Crystal	Symmetry	Case	Theory	Remark	Volume [Å³ per atom]	lab value
SnPb₃Ge₈	Cm	-	r²SCAN	-	28.0	-
BaMn₂Sb₂	I4/mmm	-	HSE06	not the ground state; doubtful: it relaxed to a cell whose proportions differ from the given one's by over 8%	29.7	-
epsilon-Bi₂O₃	-	(100) in-plane biaxial strain of +1.5%	LDA	-	17.3	unstrained Bi2O3 (Pccn): volume = 17.62 Å³/atom (293 K, diffraction)
NaCa₂PO	P4/mmm	-	MACE-MPA-0+D3(BJ) (machine-learned potential)	-	18.6	-
TiIrPtAu	Pmmm	-	vdW-DF3-opt1	-	15.2	-
GaNbO₄	C2/m	(001) in-plane biaxial strain of +0.75%	PBEsol	-	12.6	unstrained GaNbO4 (C2): volume = 12.59 Å³/atom (diffraction)
TeO₂	Fdd2	-	PET-MAD-S 1.6 (machine-learned potential)	-	15.9	TeO2 (P41212): volume = 14.70 Å³/atom (diffraction)
ordered MgSe₀.₅Te₀.₅	I4̄2d	(001) in-plane biaxial strain of +1.2%	MACE-MPA-0 (machine-learned potential)	-	30.6	-
Y2Rh3Ge	R-3m	-	MACE-MPA-0 (machine-learned potential)	-	18.2	-
CaMgGe	Pnma	-	PET-OMAD-S (machine-learned potential)	-	22.7	-
VHfS₃Se	P3m1	-	vdW-DF-cx	-	19.9	-
SrCaMg₄Al₂Sn₂	Amm2	-	PET-MAD-S 1.6 (machine-learned potential)	-	26.0	-
VMoO₅	P4/n	-	rVV10	-	13.3	volume = 13.30 Å³/atom (diffraction)
BaCuGe3	I4mm	-	PBEsol	-	20.5	-
Zr₃C₂N	I4/mmm	-	PET-OMAD-S (machine-learned potential)	-	12.4	-
CaRh₂Zn₂B	P4/mmm	-	HISS	-	15.8	-
LiO₈	Cm	-	r2SCAN+D3(BJ)	-	10.1	-
Zn2Sn	Fm-3m	-	PET-MAD-S 1.6 (machine-learned potential)	-	21.3	-
Mg₂AgZn₂Hg	C2/m	-	HSE06	-	18.6	-
Ge₃C	P3̄m1	-	TPSS	-	18.2	-
BaSrF2	R-3m	+1.5% biaxial strain in the (0001) plane	r²SCAN	-	28.9	-
Sr₂RhAg	P4/mmm	-	TM	-	25.6	-
BaRaSe₂	Pmmn	superlattice with 2/2 periodicity	PBEsol	-	36.8	-
K₂GaBC₂	C2/m	-	r²SCAN	-	14.6	-